Calculated properties

crystal	symmetry	functional	atomic volume [Å³/atom]	measured
CeNb2O6	Pmma	r²SCAN+U	13.7	-
Ni4MnO5	I4/m	r²SCAN+U	9.5	-
NiPtZn2	P4/mmm	r2SCAN	12.9	-
PbAc2MnO6	Fm-3m	r²SCAN+U	14.5	-
KNaSO4	Cc	HSE06	16.1	KNaSO4 (P3m1): volume = 13.96 Å³/atom (diffraction)
A15 Nb3Os	Pm-3n	PBE	17.2	volume = 16.79 Å³/atom (diffraction)
TiCrH4	R-3m	r2SCAN	7.0	-
Cs2NbVBr6	Pmma	r²SCAN+U+rVV10	31.1	-
CsB3O5	Fdd2	r2SCAN	14.5	CsB3O5 (P212121): volume = 13.35 Å³/atom (diffraction)
Ca2NbN2	R3m	r²SCAN+rVV10	15.9	-
Sr3Tc2O7	I4/mmm	r²SCAN+rVV10	13.2	-
EuCuAs	P6_3/mmc	r²SCAN+rVV10	20.6	-
Li2NpSi2	I4/mmm	PBE	17.9	-
Zn2In2Te5	C2	r2SCAN	33.2	-
TaO2F	P4/mmm	r2SCAN	15.1	-
LuUB8	Cmmm	r2SCAN	9.9	-
MgGaSbTe	R3m	r²SCAN+rVV10	31.0	-
NiWO4	I4_1md	r²SCAN+U	10.8	NiWO4 (P2/c): volume = 10.65 Å³/atom (diffraction)
TlBaO2Br	Cmcm	HSE06	25.1	-
Cd3Mn2O5	C2/m	r²SCAN+U	12.3	-
LiInW2O8	P2	r²SCANh	11.5	LiInW2O8 (C2/c): volume = 11.47 Å³/atom (293 K, diffraction)
LaFeH5	Immm	PBE	8.9	-
Li7ZnB3N6	C2	r²SCAN+rVV10	9.8	-
Pb2PtI6	P2_1/c	r²SCAN+rVV10	36.0	-